Simulation summary

Nb2WMoSe8 (space group Imm2); r2SCAN+rVV10; N(E) within ~0.4 eV of EF: 0.377 states/eV per atom
alpha-PtO2 (space group No. 186), uniaxial [1-100] strain of -3%; rev-vdW-DF2; calculated bandgap: 1.30 eV [observed: PtO2 (P-3m1): band gap = 1.3 eV (film, optical)]
cuprite (Cu2O); LDA (VWN); calculated direct band gap: 0.709 eV [observed: band gap = 2.0 eV (0 K)]
Ru3NiRh2Al6 (space group Cmmm); DFT (PBEsol); calculated bandgap: 0.00 eV
cubic BaTiO3 (space group No. 221), shear strain of +0.75% between the [001] and [110] directions; vdW-DF-cx (remark: doubtful); hole eff. mass (directional harmonic avg.): 1.115 mₑ
CuInC2O6 (space group No. 148), +2.25% (0001) biaxial strain; PBEsol+D3(BJ); total energy per atom referenced to zero strain: 6.035 meV/atom; mean in-plane normal stress in the tension-positive convention: 4.207 GPa
GePb2C3 (space group No. 156); rev-vdW-DF2; ρ: 8.756 g/cm^3; mean NN distance: 2.065 Å; lattice parameter a: 3.121 Å; lattice parameter c: 11.76 Å; mean distance between the Pb site and its first-shell neighbors: 2.324 Å
GeP2Te4 (space group No. 119); DFT (PBE); N(E) within ~0.2 eV of EF: 0.488 states/eV per atom
Li3AgAuBr5 (space group No. 44); vdW-DF2; calculated bandgap: 1.01 eV
Zr4CN3 (space group No. 166), +2.4% (0001) biaxial strain; revPBE; N(E) within ~0.2 eV of EF: 0.311 states/eV per atom
Ga2InAlP4 (space group No. 156), P3m1 configuration, 10% heteroatomic pairs; TPSS (remark: doubtful: it includes the strain energy of another functional's geometry); formation energy from the elements: -0.38 eV/atom
RbAuSe (space group No. 63); DFT (PBEsol); calculated bandgap: 1.64 eV